PBEsol gives Ti in P6/mmm a density of states within about 0.2 eV of the Fermi level of 0.968 states/eV per atom, a mean Fermi velocity of 2.355 10⁵ m/s, a shear modulus (Hill average) of 64.36 GPa, a Young's modulus (Hill average) of 163.7 GPa, an energy relative to the hcp structure of -13.30 meV/atom and a Poisson's ratio (Hill average) of 0.272. As measured, it has a shear modulus of 60 GPa (polycrystal, resonant ultrasound) and a Young's modulus of 152 GPa (polycrystal, resonant ultrasound). As measured, Ti (P63/mmc) has a Poisson's ratio of 0.32 (commercially pure). PBE gives W₂ZrHfP₄ in Pmm2 (remark: doubtful) a density of states within about 0.2 eV of the Fermi level of 0.157 states/eV per atom.